trigonal TlAgGeF₆ [P312] by DD-r2SCANH → calculated band-gap energy 7.7 eV
cubic CuPbBi intermetallic [F4̄3m] by DFT-PBEsol → calculated band-gap energy 0.0 eV
TlIn3Br4 [Cmmm] by DFT (r2SCAN) → calculated band-gap energy 1.5 eV
orthorhombic Mg₂InHf₃Ir₆ intermetallic [Immm] by BEEF-vdW → calculated band-gap energy 0.0 eV
tetragonal Cu₂LaAsP [I4mm], keeping the LaRu₂AsP lattice by hybrid DFT (HSE06) → calculated band-gap energy 0.0 eV
tetragonal Ir₂LaB₂N [I4/mmm] by HSE03 → calculated band-gap energy 0.0 eV
orthorhombic Al₄PAs₃ [Pmm2], -4.5% uniaxial deformation along [001] by DFT (LDA) → calculated band-gap energy 0.9 eV
trigonal PtNb₂S₄Se₂ [P3m1] by HSEsol → calculated band-gap energy 0.0 eV
rhombohedral BaSrPdZn intermetallic [R3m] by HSEsol → calculated band-gap energy 0.0 eV
In2Ga3N5 [Imm2] by HSE12s → calculated band-gap energy 1.7 eV [lab value: In2Ga3N5 (alloy, P63mc): band gap 2.05 eV (film, optical transmission)]
TaPtZn2 [P4mm] by HSE12 → calculated band-gap energy 0.0 eV
hexagonal zirconium gallium nitride Zr₂GaN [P6₃/mmc], keeping the Ti₂GaN lattice by hybrid DFT (HSE06) → calculated band-gap energy 0.0 eV